First-principles data

[HSE06+D3] CS2 (Pnma): calculated smallest direct gap = 4.326 eV
[rVV10] triclinic C18H10Se4 (P-1, #2): mean electron effective mass = 0.64 electron masses
[PET-MAD-S 1.6 (machine-learned potential)] orthorhombic Au4SnGeSb2 (Imma, #74), Imma-type order, 62% pairs of dissimilar atoms (remark: doubtful: it relaxed to a cell whose proportions differ from the given one's by over 8%): formation energy = 0.07 eV per atom
[B3LYP] orthorhombic CdHg3MgSe5 (Imm2, #44), under 3 GPa: calculated smallest direct gap = 1.073 eV, median energy of the optical transitions = 5.327 eV
[r2SCAN] YGa2 (I41/amd): density of states within about 0.2 eV of the Fermi level = 0.426 states/eV per atom, shear modulus (Hill average) = 56.82 GPa, Young's modulus (Hill average) = 139.0 GPa, elastic constant C11 = 138.3 GPa, elastic constant C12 = 57.12 GPa, elastic constant C13 = 42.49 GPa
[HSE06] PbZn2SnS4 (Pmmm): calculated band gap = 0.00 eV
[PBEsol] BaSr2CaTe4 (P2/m): lattice constant a = 8.124 Å, lattice constant b = 4.693 Å, lattice constant c = 8.127 Å, density = 4.905 g/cm³, mean distance to the nearest neighbour = 3.288 Å, β of the conventional cell = 109.5 °
[PBEsol] Ge2N2O (Imm2), +2% biaxial strain in the (100) plane: volume = 14.3 Å³ per atom [experiment: unstrained Ge2N2O (Cmc21): volume = 13.68 Å³/atom (diffraction)]
[r2SCAN+rVV10] monoclinic MoPt2Se5Te (Cm, #8): lattice constant a = 6.165 Å, lattice constant b = 11.13 Å, lattice constant c = 6.422 Å, density = 8.023 g/cm³, mean distance to the nearest neighbour = 2.482 Å, β of the conventional cell = 108.7 °
[r2SCAN] monoclinic Cd3Zn2Se3Te2 (Cm, #8) (remark: doubtful): hole mass (harmonic mean over directions) = 0.450 m_e
[TASK] hexagonal Mn2SbN (P-6m2, #187) (remark: not the ground state): net magnetic moment = 2.35 μB per atom
[r2SCAN+D3(BJ)-ATM+SOC] triclinic C10H6Br2AgCl4N2 (P-1, #2), under 1 GPa (remark: doubtful: the average over energy may be far from the value at the Fermi level itself, and can even change the other way): density of states within about 0.4 eV of the Fermi level = 0.113 states/eV per atom
[mBEEF] tetragonal Pb3SnSe2Te2 (P4/mmm, #123): calculated band gap = 0.00 eV
[r2SCAN] orthorhombic TaTi3Co12 (Immm, #71), under 3 GPa (remark: doubtful): volume = 11.8 Å³ per atom
[BEEF-vdW] orthorhombic Mg3RuPd2InGe2 (Amm2, #38): formation energy = -0.39 eV per atom
[rVV10] monoclinic CoTeCl (C2/m, #12): lowest optical phonon at the zone centre (negative if imaginary) = 91.53 cm⁻¹
[PBEsol+DMFT] monoclinic CoSCl (C2/m, #12): largest lasting moment of a d shell in the paramagnet = 0.047 μB, largest instantaneous moment of a d shell = 1.308 μB
[MACE-MPA-0 (machine-learned potential)] cubic MnPd2Ga (Fm-3m, #225): bulk modulus = 152 GPa
[r2SCAN] orthorhombic CeFeSi2 (Cmcm, #63): volume = 16.8 Å³ per atom
[HSE06] rhombohedral Ti2CoAl3 (R-3m, #166): density of states within about 0.2 eV of the Fermi level = 0.490 states/eV per atom
[PBEsol] orthorhombic Mo3C2 (Cmcm, #63), constrained to the Fe3C2 lattice: density of states within about 0.2 eV of the Fermi level = 0.328 states/eV per atom, shear modulus (Hill average) = 303.9 GPa, Young's modulus (Hill average) = 829.3 GPa, Poisson's ratio (Hill average) = 0.364, longitudinal speed of sound in a polycrystal = 10.66 km/s, transverse speed of sound in a polycrystal = 4.928 km/s
[r2SCAN] orthorhombic CdHg2Te3 (F222, #22): density of states within about 0.2 eV of the Fermi level = 0.385 states/eV per atom
[r2SCAN+rVV10] trigonal Pt5Se8Te2 (P3m1, #156): lattice constant a = 3.808 Å, lattice constant c = 25.93 Å, density = 9.497 g/cm³, mean distance to the nearest neighbour = 2.554 Å
[HLE17] CSe (Pnma), at 0.5 GPa: median energy of the optical transitions = 5.048 eV